Calculated properties

Formula & Space group & Case & Functional & Calculated smallest direct gap [eV] & lab value \\
\hline
Sn2ZrS5Se & P3m1 & on the lattice of Sn2PtS5Se & hybrid DFT (HSE06) & 1.793 & - \\
cubic InN & - & under biaxial strain of -1% in the (001) plane & HSEsol & 0.475 & unstrained InN (zincblende, F-43m): band gap 0.61 eV (direct) \\
GaP & R$\bar{3}$m, #166 & - & DFT (PBEsol) & 1.038 & GaP (F-43m): smallest direct gap 2.77 eV (298 K, spectroscopic ellipsometry) \\
ordered Hf$_{0.5}$Zr$_{0.5}$O$_{2}$ & Pc, #7 & under 2.5 GPa pressure & DFT (PBEsol) & 3.869 & - \\
CdZn$_{5}$O$_{6}$ & Cm, #8 & - & HSE06@PBE & 2.047 & - \\
ordered Mg$_{0.25}$Zn$_{0.75}$O & R3m, #160 & -1.5% equibiaxial strain in (10$\bar{1}$0), other strain components zero & DFT (PBE) & 1.064 & Mg0.25Zn0.75O (alloy, P63mc): band gap 3.83 eV (film, optical absorption) \\
CaHfTa$_{2}$O$_{8}$ & P2, #3 & -2.4% [001] uniaxial strain, lateral dimensions fixed & HSE06@PBE & 6.018 & - \\
LaScO$_{3}$ & P3m1, #156 & lattice fixed to that of LaYO$_{3}$ & DFT (PBEsol) & 3.521 & unstrained LaScO3 (Pnma): band gap 6.0 eV (onset of optical conductivity) \\